DFT results

Q: What does r2SCAN give for SrCaLaN2 (P3m1)?
A: The formation enthalpy is -1.07 eV per atom.

Task: estimate the r2SCAN result for BeGeF4 (P2_1).
Answer: ε(0) 13.3

Task: estimate the PBE result for CaGa2P2 (R-3m).
Answer: formation enthalpy -0.70 eV per atom

Q: What does optB86b-vdW give for NaNbBr3Cl5 (P1)?
A: The magnetic moment is 0.00 μB/atom.

Q: What does r²SCAN+rVV10 give for Ga3Al (Cm) (wavelength: 633, thickness: 10)?
A: The minimum plasma energy over polarizations is 2.18 eV, the reflectivity R(λ = 633 nm) is 64 %, the localized surface plasmon resonance quality factor −ε1/ε2 at 633 nm is 0.00, the CIELAB L* is 87, the colour coordinate a* is -3 and the b* (yellowness/blueness) is -6.

Task: estimate the r²SCAN, of the electrons alone, at long wavelengths result for RbLu2O2F3 (Cmmm).
Answer: refractive index n 1.660 and Δn 0.165

Q: What does r²SCAN+rVV10 give for BaMg2PbSn (P4/nmm)?
A: The cell volume per atom is 29.7 Å³ per atom.

Task: estimate the PBEsol result for Mg3Hg2Sn (Pmma) (wavelength: 250, thickness: 10).
Answer: b* (yellowness/blueness) -1, C* value in CIELAB colour space 7, integrated solar absorptance A_sol of an optically flat surface 15 %, T_vis (daylight, 10 nm thick film) 24 %, bandwidth of hyperbolic dispersion 0.00 eV and 250 nm reflectivity contrast between light polarizations 5 points

Q: What does r2SCAN give for Li2IrN (P4/mmm)?
A: The D_calc is 5.64 g/cc, the cohesive energy is 4.09 eV per atom and the DOS(EF) is 0.171 per eV per atom.

Q: What does r2SCAN give for Au2Al (Pnma)?
A: The bandwidth of hyperbolic dispersion is 0.00 eV, the C* value in CIELAB colour space is 1, the CIELAB L* is 85, the colour coordinate a* is 1, the b* (yellowness/blueness) is 0.00 and the minimum plasma energy over polarizations is 4.92 eV.

Task: estimate the r2SCAN result for LiLuTl2 (Fm-3m).
Answer: cell volume per atom 23.3 Å³ per atom

Task: estimate the r2SCAN result for Ba2SiAs4 (I-42d).
Answer: D_calc 4.92 g/cc, formation energy ΔEcp relative to the most competing phases -24 meV per atom and cohesive energy 3.80 eV per atom

Q: What does r²SCAN, at 300 K with vibrations give for ZrMoP (P-62m)?
A: The V(300 K) from r2SCAN with phonon contributions is 16.08 Å³ per atom.

Q: What does r2SCAN give for Ti2TlC MAX phase (wavelength: 633, thickness: 10)?
A: The minimum plasma energy over polarizations is 1.79 eV, the reflectivity R(λ = 633 nm) is 54 %, the localized surface plasmon resonance quality factor −ε1/ε2 at 633 nm is 0.00, the CIELAB L* is 78, the colour coordinate a* is -1 and the b* (yellowness/blueness) is 7.

Q: What does r²SCAN+rVV10 give for TlMgMoO4(OH) (Pna21) (no spin)?
A: The D_calc is 5.21 g/cc and the cohesive energy is 4.96 eV per atom.

Task: estimate the r2SCAN result for NbO(PO4) (P4/nmm).
Answer: cell volume per atom 12.1 Å³ per atom
In experiments on NbO(PO4) (P4/n), the volume is 11.97 Å³/atom (298 K, diffraction).